Simulation summary

Compound & Space group & Case & experiment & Theory & Remark & Result \\
\hline
SiIn & I$\bar{4}$m2, tetragonal & - & - & r²SCAN & - & electronic DOS in a window of about ±0.2 eV centered on the Fermi energy 0.454 states/eV per atom; average Fermi velocity 10.42 10⁵ m/s \\
ScNb3C2P2 & P3m1 & - & - & HISS & - & electronic DOS in a window of about ±0.2 eV centered on the Fermi energy 0.180 states/eV per atom \\
CoRuMoNb & F$\bar{4}$3m, cubic & -1.2% uniaxial strain parallel to [111] & - & GGA-PBEsol & - & electronic DOS in a window of about ±0.2 eV centered on the Fermi energy 1.530 states/eV per atom; average Fermi velocity 1.899 10⁵ m/s; spin polarisation near the Fermi level -29.65 %; maximum atom-resolved spin moment 0.404 Bohr magnetons; magnetocrystalline anisotropy energy (positive for an easy axis) 0.009 meV/atom; K$_u$ 0.101 MJ/m³ \\
AuFe & R$\bar{3}$m, rhombohedral & - & AuFe (P4/mmm): ordered moment 2.5 μB (film, for Fe) & GGA-PBEsol & - & electronic DOS in a window of about ±0.2 eV centered on the Fermi energy 0.924 states/eV per atom; spin polarisation near the Fermi level -68.81 %; maximum atom-resolved spin moment 2.808 Bohr magnetons; energy per atom referenced to the P4/mmm structure 81.45 meV/atom \\
Al$_2$In$_3$N$_2$As$_3$ & R3m, rhombohedral & +2.4% (0001) biaxial strain & - & BEEF-vdW & - & electronic DOS in a window of about ±0.2 eV centered on the Fermi energy 0.074 states/eV per atom \\
TaWN2 & P-6m2 & - & - & DFT-LDA & - & electronic DOS in a window of about ±0.2 eV centered on the Fermi energy 0.400 states/eV per atom; average Fermi velocity 5.658 10⁵ m/s \\
Ba2HfTaO6 & P4/mmm & -2% biaxial strain in the (110) plane & - & BLYP & - & electronic DOS in a window of about ±0.2 eV centered on the Fermi energy 0.228 states/eV per atom \\
AgLi$_5$Se$_4$ & C2/m, monoclinic & - & - & r²SCAN & - & electronic DOS in a window of about ±0.2 eV centered on the Fermi energy 0.127 states/eV per atom \\
Co$_3$MoSi$_5$ & I$\bar{4}$m2, tetragonal & - & - & AM05 & - & electronic DOS in a window of about ±0.2 eV centered on the Fermi energy 0.314 states/eV per atom \\
Ga$_2$Ru$_3$Mo$_3$ & R3m, rhombohedral & under biaxial strain of +3% in the (0001) plane, other dimensions fixed & - & mBEEF & - & electronic DOS in a window of about ±0.2 eV centered on the Fermi energy 0.288 states/eV per atom \\
ordered TiSi$_{0.5}$Ge$_{0.5}$ & C2/m, monoclinic & -1% (100) biaxial strain & - & GGA-PBEsol & - & electronic DOS in a window of about ±0.2 eV centered on the Fermi energy 0.522 states/eV per atom; E$_{strained}$ − E$_{unstrained}$ 1.528 meV/atom; direction-averaged in-plane stress σ$_{ip}$ (positive for tension) -1.572 GPa \\
VNb$_6$ & R$\bar{3}$, rhombohedral & under biaxial strain of +1.5% in the (0001) plane, other dimensions fixed & - & r²SCAN & - & electronic DOS in a window of about ±0.2 eV centered on the Fermi energy 1.504 states/eV per atom; E$_{strained}$ − E$_{unstrained}$ 8.524 meV/atom; direction-averaged in-plane stress σ$_{ip}$ (positive for tension) 5.205 GPa \\
VHf$_3$ & Cmcm, orthorhombic & - & - & SCAN & - & electronic DOS in a window of about ±0.2 eV centered on the Fermi energy 1.179 states/eV per atom \\
Au3BiTe4 & C2/m & on the lattice of Ag3BiTe4 & - & r²SCAN & - & electronic DOS in a window of about ±0.2 eV centered on the Fermi energy 0.320 states/eV per atom \\
Mo$_3$Ti$_4$ & Cm, monoclinic & - & - & GGA-PBEsol & - & electronic DOS in a window of about ±0.2 eV centered on the Fermi energy 1.177 states/eV per atom \\
tin sesquiselenide & R$\bar{3}$m, rhombohedral & - & - & rVV10 & - & electronic DOS in a window of about ±0.2 eV centered on the Fermi energy 0.178 states/eV per atom \\
LaAu2BiS4 & P2/m & - & - & GGA-PBEsol & - & electronic DOS in a window of about ±0.2 eV centered on the Fermi energy 0.104 states/eV per atom \\
LiCuPdLa & R3m, rhombohedral & [11$\bar{2}$0], [1$\bar{1}$00] shear strain component = +2.4% & - & HSE & - & electronic DOS in a window of about ±0.2 eV centered on the Fermi energy 0.396 states/eV per atom; average Fermi velocity 5.375 10⁵ m/s; E$_{strained}$ − E$_{unstrained}$ 1.008 meV/atom; stress in shear 0.619 GPa \\
CoTa$_3$ & Cmcm, orthorhombic & - & - & r²SCAN & doubtful: a missing or small moment may come from starting with too little spin, or none & electronic DOS in a window of about ±0.2 eV centered on the Fermi energy 1.016 states/eV per atom \\
In$_3$Te$_2$ & R$\bar{3}$m, rhombohedral & at 1 gigapascals & - & WC & - & electronic DOS in a window of about ±0.2 eV centered on the Fermi energy 0.345 states/eV per atom \\
PdCo$_2$CrN & P4/mmm, tetragonal & +2.4% uniaxial strain parallel to [001] & - & LAK & - & electronic DOS in a window of about ±0.2 eV centered on the Fermi energy 0.483 states/eV per atom; spin polarisation near the Fermi level 15.47 %; maximum atom-resolved spin moment 3.258 Bohr magnetons; E$_{strained}$ − E$_{unstrained}$ 3.185 meV/atom; stress along the uniaxial loading direction (positive for tension) 4.017 GPa \\
carbon diselenide & P$\bar{3}$m1, trigonal & - & - & r2SCAN+rVV10 & - & electronic DOS in a window of about ±0.2 eV centered on the Fermi energy 0.569 states/eV per atom; average Fermi velocity 6.227 10⁵ m/s; energy per atom referenced to the Cmce structure 767.3 meV/atom \\
Al$_3$Cr & I4/mmm, tetragonal & -1% uniaxial strain parallel to [001] & - & GGA-PBEsol & not the ground state & electronic DOS in a window of about ±0.2 eV centered on the Fermi energy 0.500 states/eV per atom; spin polarisation near the Fermi level 19.31 %; maximum atom-resolved spin moment 2.074 Bohr magnetons; magnetocrystalline anisotropy energy (positive for an easy axis) 0.008 meV/atom; K$_u$ 0.089 MJ/m³; orbital magnetic moment of the most magnetic element -0.006 Bohr magnetons \\
Pd$_3$Co$_3$Fe & Cm, monoclinic & - & - & GGA-PBEsol & - & electronic DOS in a window of about ±0.2 eV centered on the Fermi energy 0.934 states/eV per atom; spin polarisation near the Fermi level -68.59 %; maximum atom-resolved spin moment 2.867 Bohr magnetons \\
L10 PtCo & P4/mmm, tetragonal & under biaxial strain of -2.25% in the (001) plane, other dimensions fixed & PtCo (P4/mmm): ordered moment 1.7 μB (for Co, on a powder) & DFT-LDA & - & electronic DOS in a window of about ±0.2 eV centered on the Fermi energy 1.180 states/eV per atom; average Fermi velocity 3.951 10⁵ m/s; spin polarisation near the Fermi level -31.65 %; maximum atom-resolved spin moment 1.596 Bohr magnetons; direction-averaged in-plane stress σ$_{ip}$ (positive for tension) -17.05 GPa \\
RuO2 & P42/mnm & - & - & WC & - & electronic DOS in a window of about ±0.2 eV centered on the Fermi energy 0.601 states/eV per atom \\
VFeSc$_2$O$_6$ & R3, rhombohedral & -2.4% (0001) biaxial strain & - & vdW-DF-C09 & - & electronic DOS in a window of about ±0.2 eV centered on the Fermi energy 0.973 states/eV per atom; spin polarisation near the Fermi level -2.86 %; maximum atom-resolved spin moment 3.414 Bohr magnetons \\
InRh$_2$YGe & P4/nmm, tetragonal & - & - & rVV10 & - & electronic DOS in a window of about ±0.2 eV centered on the Fermi energy 0.572 states/eV per atom \\
SnAuCu & I4/mmm, tetragonal & uniaxially strained by +3.6% along [100], zero transverse strain & - & MS1 & - & electronic DOS in a window of about ±0.2 eV centered on the Fermi energy 0.303 states/eV per atom \\
Pd$_5$Ru & C2/m, monoclinic & - & - & SOGGA & - & electronic DOS in a window of about ±0.2 eV centered on the Fermi energy 1.580 states/eV per atom \\
Al$_4$SnRhSc & P4/mmm, tetragonal & -1% (100) biaxial strain & - & GGA-PBEsol & - & electronic DOS in a window of about ±0.2 eV centered on the Fermi energy 0.338 states/eV per atom; E$_{strained}$ − E$_{unstrained}$ 2.536 meV/atom; direction-averaged in-plane stress σ$_{ip}$ (positive for tension) -2.330 GPa \\
Cu$_2$USi$_2$ & P4/nmm, tetragonal & - & Cu2USi2 (I4/mmm): ordered moment 2 μB (for U, neutron powder diffraction) & r²SCAN & - & electronic DOS in a window of about ±0.2 eV centered on the Fermi energy 0.574 states/eV per atom; spin polarisation near the Fermi level 47.94 %; maximum atom-resolved spin moment 2.190 Bohr magnetons \\